Computed values

| Formula | Symmetry | System | Method | Result | experiment |
|---|---|---|---|---|---|
| cuprite (dicopper oxide) | - | - | GW (G0W0@LDA) | theoretical bandgap energy 1.4 eV | band gap 2.0 eV (0 K) |
| A15 Ta3Si | Pm-3n | - | PET-OMAD-S (machine-learned potential) | cell volume per atom 16 A^3/atom | - |
| CdHgSeTe | P3m1 | - | rSCAN | cell volume per atom 32 A^3/atom | - |
| ZnTe | F-43m | at 4 GPa | GW (G0W0@PBE) | theoretical direct band gap 2.647 eV | ZnTe (cubic, F-43m) at ambient pressure: band gap 2.25 eV (300 K) |
| InB2N3 | P3m1 | - | r2SCAN | theoretical direct band gap 0.712 eV | - |
| 2H-copper scandium oxide | - | - | PBEsol | Voigt–Reuss–Hill shear modulus 46.83 GPa; modulus of elasticity (Hill average) 127.2 GPa; single-crystal elastic constant C11 218.7 GPa; single-crystal elastic constant C12 72.19 GPa; single-crystal elastic constant C13 110.1 GPa | - |
| cubic Pt (platinum) | Fm-3m | uniaxially strained by +4.5% along [110], zero transverse strain | LDA | electronic density of states near the Fermi level (within about 0.2 eV) 1.761 states/eV per atom; mean magnitude of the group velocity on the Fermi surface 4.291 10⁵ m/s; Drude plasma energy ħω_p averaged over directions 8.765 eV; direction-averaged ρλ 3.621 10⁻¹⁶ Ω m²; E_strain 31.58 meV atom⁻¹; σ_uniaxial (tensile > 0) 13.86 GPa | unstrained Pt (Fm-3m): plasma energy 5.15 eV (Drude fit by eye to infrared optical constants) |
| trigonal Ta2B (ditantalum boride) | P-3m1 | - | PBEsol | electronic density of states near the Fermi level (within about 0.2 eV) 0.704 states/eV per atom; mean magnitude of the group velocity on the Fermi surface 4.012 10⁵ m/s; Drude plasma energy ħω_p averaged over directions 5.027 eV; ωp (basal plane) 5.374 eV; c-axis unscreened plasma energy 4.250 eV; direction-averaged ρλ 8.781 10⁻¹⁶ Ω m² | - |
| wurtzite zinc(II) sulfide | P63mc | under uniaxial strain of -0.5% in the [0001] direction | PET-OMat-S (machine-learned potential) | lowest ω_opt(Γ) (< 0 if imaginary) 75.58 1/cm | - |
| tetragonal HfPtRuSi2 | I-4m2 | - | PBEsol | bulk modulus B 215 GPa | - |
| alpha-zirconium | - | (0001) plane strained biaxially by +2% | EAM (force field) | cell volume per atom 24 A^3/atom | unstrained Zr (P63/mmc): volume 23.28 Å³/atom (diffraction) |
| zinc-blende CdTe | F-43m | +2.4% biaxial strain in the (001) plane, other dimensions held | PBE+D3(BJ)+SOC | theoretical bandgap energy 0.3 eV | unstrained CdTe (F-43m): band gap 1.56 eV (bulk) |
| tetragonal BeS2Zn | P-4m2 | - | PET-OMat-S (machine-learned potential) | lowest ω_opt(Γ) (< 0 if imaginary) 144.7 1/cm | - |
| L12 HfRh3 | - | - | PBEsol | lowest ω_opt(Γ) (< 0 if imaginary) 135.4 1/cm | - |
| beta-cristobalite SiO2 | I-42d | - | PBEsol | shear sound speed (polycrystalline) 3.572 km/s; Debye temperature from elastic constants 465.6 K | SiO2 (phase not stated): Debye temperature 586 K (single crystal); SiO2 (α-quartz, P3121): transverse speed of sound 3.94 km/s |
| ScGaN2 | R-3m | - | PET-OMAD-S (machine-learned potential) | Voigt–Reuss–Hill shear modulus 97.45 GPa; modulus of elasticity (Hill average) 254.6 GPa; single-crystal elastic constant C11 424.5 GPa; single-crystal elastic constant C12 143.2 GPa; single-crystal elastic constant C13 106.8 GPa; single-crystal elastic constant C33 412.9 GPa | - |